Calculated properties

## GaAs with 21% GaP, doped with 10^20.2 cm⁻³ Ge and 10^18.8 cm⁻³ Te, grown at 1000 °C with anion share 0 and 10^−1 bar of hydrogen, annealed at 475 °C
HSE (33% exact exchange) defect energies in mass action results
log₁₀(p/cm⁻³): 19.11
log10 dopant solubility [cm^-3]: 20.08
chemical-potential supersaturation: 0.0425 eV

## K2H2TeO5 in P-1, triclinic
r2SCAN results
net spin moment: 0.0 μB/atom

## KScSeS in P3m1
HSE06 results
calculated direct gap Eg^dir: 2.98 eV

## boron thiophosphate (BPS4) in I222, orthorhombic
G0W0@r2SCAN results
lowest direct Eg^QP (G0W0 from r2SCAN): 4.12 eV
r2SCAN-based G0W0 direct–fundamental gap difference: 0.18 eV
measured: BPS4 (alloy, Ibam): band gap 3.3 eV (UV-vis-NIR spectroscopy)